Computed values

Calculations on MnGaSbO6 in P42nm with r²SCAN+U yield a bulk modulus B of 225 GPa. With DFT (r2SCAN), we obtain for the (151) surface of FeNi2Pd3 in Cmmm an E<sub>surf</sub> of 1.90 J/m2. With DFT (r2SCAN), we obtain for an orthorhombic Ga(OH)F<sub>2</sub>(012) slab in Pnma an E<sub>surf</sub> of 0.82 J/m2. With DFT (r2SCAN), we obtain for tetragonal strontium iron arsenide (SrFe<sub>2</sub>As<sub>2</sub>) in I4/mmm a bulk modulus B of 61 GPa. Measurements on SrFe2As2 (I4/mmm) find a bulk modulus of 63.63 GPa (powder, 295 K, synchrotron X-ray diffraction in helium). Calculations on the (11-20) surface of AgGa15As15I in P3m1 with DFT (r2SCAN) yield an E<sub>surf</sub> of 0.47 J/m2. With DFT (r2SCAN), we obtain for a triclinic OsIrSiP<sub>7</sub>(14-1) slab in P1 (remark: may be polar) an E<sub>surf</sub> of 1.43 J/m2. With hybrid DFT (HSE06), we obtain for SrCa2Al6C6 in P-31m a calculated smallest valence-to-conduction band separation at the same k-point of 1.77 eV. Calculations on orthorhombic niobium sulfide (Nb<sub>14</sub>S<sub>5</sub>) in Pnma with DFT (r2SCAN) yield a density of 7.76 g/cc, an energy relative to competing phases of -10 meV per atom, a cohesive energy of 6.17 eV/atom and a DOS at the Fermi level of 0.50 per eV per atom. Calculations on a cubic W-Zn compound W<sub>7</sub>Zn(110) slab in Im-3m with DFT (r2SCAN) yield a r2SCAN molecular adsorption energy of H<sub>2</sub> of -0.73 eV. Calculations on the (10-13) surface of Ca12RhCu11As12 in P-62m with DFT (r2SCAN) yield an E<sub>surf</sub> of 0.99 J/m2. Calculations on Lu5Bi3S12 in Pm with r²SCAN+rVV10 yield a density of 6.80 g/cc, an energy relative to competing phases of 13 meV per atom and a cohesive energy of 4.99 eV/atom. With hybrid DFT (HSE06), we obtain for rhombohedral BiAlO<sub>3</sub> in R3c a magnetization M of 0.00 μ_B/atom.